Simulation summary

Crystal  Space group  System  experimental value  Method  Remark  Result
ordered Hf₀.₂₅Zr₁.₇₅Au₂In  Amm2  -  -  MACE-MPA-0 (machine-learned potential)  -  transverse acoustic velocity v_T in polycrystalline form 1.884 km s⁻¹; θ_D from the mean sound velocity 229.3 K
As1 Ba2 P1 Zn1  P2₁/m  -  -  r2SCAN  -  E_form -1.08 eV atom⁻¹
C1 Nb1 Ti1  R3m  phosphorus atom occupying a carbon lattice site (site 2 of 2), 1 out of 8  -  r²SCAN+SOC  -  mean density of states in a window of roughly ±0.4 eV centred on E_F 0.599 states/eV per atom
ordered Hf₀.₅Ti₀.₅As₀.₅P₀.₅  P-3m1  lead atom occupying an arsenic lattice site, 1 out of 8  -  r2SCAN  -  a 3.657 Å; unit-cell parameter c 12.29 Å; average distance from the impurity site to the 6 nearest atoms 2.837 Å; per-atom volume change ΔV/V_0 1.642 %
Co4NiPtAl6  C2/m  -  -  r2SCAN  -  calculated band gap E_g 0.00 eV
thortveitite-type Ca₂As₂O₇  -  germanium atom occupying an arsenic lattice site, 1 out of 6  -  DD-RSH-CAM  doubtful  calculated widest band gap in the vicinity of the Fermi level 5.838 eV
Ga1 Nb6 Ti1  Amm2  aluminum atom occupying a gallium lattice site, 1 out of 4  -  HSE03  -  mean density of states in a window of roughly ±0.4 eV centred on E_F 0.912 states/eV per atom
Ga1 S1  R-3m  -  Ga1 S1 (3-layer polytype, R-3m): band gap 2.55 eV (film, room-temperature photoluminescence)  r²SCAN+rVV10  -  calculated widest band gap in the vicinity of the Fermi level 1.945 eV; calculated electronic gap between occupied and empty levels 1.945 eV